Calculated properties

formula	symmetry	case	functional	calculated E_g [eV]	experiment
Li3Mn3O8	Pmna	-	r2SCAN	0.00	-
K2Sc12Ge3PS11	C2	-	r2SCAN	0.00	-
B2O3	P1	-	HSE06	7.76	B2O3 (amorphous): optical gap 7.2 eV (UV absorption edge)
Ag3AuIn2(SO4)6	P-1	-	r2SCANh	1.89	-
BiIn2O2F5	Pnma	-	r2SCAN+rVV10	2.48	-
Zr9C2N4	P-3c1	-	r2SCAN	0.00	-
Cs4VMo3(SO4)8	P-3	-	r2SCAN+U	1.74	-
As4S3	P213	-	HSE06	2.89	-
CuPdO2	Pmmm	-	r2SCAN	0.00	-
Y6ThSe8	Fm-3m	-	r2SCAN	0.00	-
HfGeO4	I41/amd	-	r2SCAN	4.96	-
Ca8Sn2Te9	P-3m1	-	HSE06	0.54	-
AgAuSc2O4	P-6m2	-	HSE06	2.61	-
Lu2S3	R-3c	-	r2SCAN+rVV10	2.80	band gap 3.2 eV
Bi2O3	I213	no spin	HSE06	3.25	Bi2O3 (P21/c): band gap 2.8 eV (approximate)
Al2Si2O7	C2/m	-	HSE06	7.35	-
Li2Al2TiSi3O12	P21	-	HSE06	5.68	-
V2Mn3Co	P4/mmm	-	r2SCAN	0.00	-
Co2HfTe2	P-3m1	-	r2SCAN	0.00	-
NaSr2Mg2O2F5	I4/mmm	-	HSE06	5.74	-
In2Se2S	R3m	-	HSE06	1.58	-
RbBa2Sr2Ca2H5S4	I4/mmm	-	HSE06	3.38	-
AlTe	C2/m	-	DD-RSH-CAM with spin-orbit coupling	2.08	-
GdScO3	Pnma	-	HSE06	6.19	-